At the PBE+U level, GdZnAs (P21/m) shows a magnetic moment per atom of 0.00 Bohr magnetons per atom. At the DFT (PBEsol) level, a sheet of Fe2SbCl shows a magnetic moment per atom of 1.23 Bohr magnetons per atom. At the optB86b-vdW level, Fe2Ni (Cmme) shows a magnetic moment per atom of 1.72 Bohr magnetons per atom. At the DFT (PBEsol) level, Lu2IrNi (Fm-3m) (on the lattice of Dy2IrNi) shows a magnetic moment per atom of 0.00 Bohr magnetons per atom. According to DFT (PBEsol), KNaFeF4 (I4mm) (at 3 GPa) has a magnetic moment per atom of 0.00 Bohr magnetons per atom. According to DFT (PBE), half-Heusler IrMnSb (+2.4% uniaxial strain along [001]) has a magnetic moment per atom of 1.01 Bohr magnetons per atom. In experiments on unstrained IrMnSb (C1_b half-Heusler, F-43m), the saturation moment per atom is 1.27 μB. At the revPBE level, Fe3PtPdNi (Pmm2) shows a magnetic moment per atom of 1.66 Bohr magnetons per atom. According to DFT (PBE), a sheet of TaVNb2S8 (-1.2% biaxial strain in its plane) has a magnetic moment per atom of 0.10 Bohr magnetons per atom. According to DFT (PBEsol), NiFe (P-6m2) (+4.5% shear strain between [1-100] and [0001]) has a magnetic moment per atom of 1.54 Bohr magnetons per atom. In experiments on unstrained Fe0.5Ni0.5 (alloy, Fm-3m), the saturation moment per atom is 1.69 μB (experimental value quoted from Swartzendruber et al.). According to DFT-LDA, CrVS4 (P-6m2) (+0.75% biaxial strain in the (0001) plane) has a magnetic moment per atom of 0.00 Bohr magnetons per atom. At the r2SCAN meta-GGA level, Li6TiV2F18 (C2) shows a magnetic moment per atom of 0.07 Bohr magnetons per atom. According to DFT (PBEsol), Co2Ni3Cu3 (P4mm) (+1% biaxial strain in the (110) plane) (remark: doubtful) has a magnetic moment per atom of 0.58 Bohr magnetons per atom.